## Mg3Au4Zn [P4/mmm], (110) surface, 11.5 Å film
vdW-DF2 results
E_vac − EF: 4.5 eV

## Al4 Hf1 Zr1 [F-43m], Nb-on-Zr substitution (NbZr), 1 of 4 replaced
LAK results
remark: doubtful: it includes the strain energy of another functional's geometry
substitutional energy: 0.6 eV

## Cl6 Fr2 In1 Li1 [Fm-3m], neutral Kr interstitial (Krᵢ), supercell size: 40 atoms
DFT (r2SCAN) results
calculated max. energy gap near EF: 3.057 eV
calculated E_gap (HOMO-LUMO): 3.057 eV

## Ge2 La1 Ni2 Zr1 [P-3m1]
hybrid DFT (HSE06) results
N(E) within ~0.4 eV of EF: 0.385 states/eV per atom

## Co1 Cu1 Pt1 Ti1 [Pmmm], Mn-on-Cu substitution (MnCu), 1 of 8 replaced
DFT-PBEsol results
cell length a: 3.560 Å
b-axis lattice constant: 3.695 Å
lattice parameter c: 3.866 Å
doped-site bond distance d_avg, averaged over the 12 nearest neighbours: 2.612 Å
change in cell volume per atom: 0.131 %

## Au1 P1 Sr1 [I-4m2], (100) slab, 6.4 Å thick
DFT-PBEsol results
N(E) within ~0.2 eV of EF: 0.615 states/eV per atom

## Bi1 Sb3 Te6 [Pm], two-dimensional structure, N = 2 layers
DFT (LDA) results
calculated band gap Eg: 0.4 eV
expt.: bulk Bi1 Sb3 Te6 (alloy, R-3m): band gap 0.17 eV (FTIR absorption edge)

## Mo1 Pt4 [I4/mmm], (110) slab, 7.7 Å thick
PET-OMAD-S (machine-learned potential) results
γ_surf: 2.3 J/m2